We ran HSE06@PBE on cubic ordered CsI0.5Br0.5 in #225 and found that its calculated band gap is 5.30 eV.
When trigonal LiK5F6 in #164 is calculated with HSE06@PBE, the calculated band gap is 8.02 eV.
When Li2NbBiO6 in R3 is calculated with PBE, the calculated band gap is 1.71 eV.
We ran PBE on rhombohedral Mg2NCl in #166 and found that its calculated band gap is 2.46 eV.
We ran r2SCAN on cubic ordered SrHf0.5Zr0.5O3 in #225 and found that its calculated band gap is 4.10 eV.
When an isolated sheet of ordered Ge0.5Sn0.5I2 is calculated with HSE06, the calculated band gap is 2.52 eV.
When hexagonal RuSi in #194 is calculated with r2SCAN, the calculated band gap is 0.00 eV. In the lab, RuSi (P213) shows a band gap of 0.31 eV (activated resistivity).
We ran GW (G₀W₀@PBE) on trigonal TiSiC2 in #156 and found that its calculated band gap is 1.38 eV.
We ran PBE0 on orthorhombic Ga2InP3 in #44 (at the lattice parameters of InGa2As3) and found that its calculated band gap is 2.25 eV.
We ran vdW-DF-cx on ZrO2 in Pca21 and found that its calculated band gap is 3.86 eV. When ZrO2 (phase not stated) is measured, the band gap is 5.8 eV (gate oxide).
We ran PBE0 on orthorhombic ordered Ge0.25Si0.75O2 in #47 and found that its calculated band gap is 6.79 eV.
We ran HSE06+D3(BJ) on trigonal ordered Cd0.5Zn0.5Se0.5Te0.5 in #156 and found that its calculated band gap is 1.56 eV.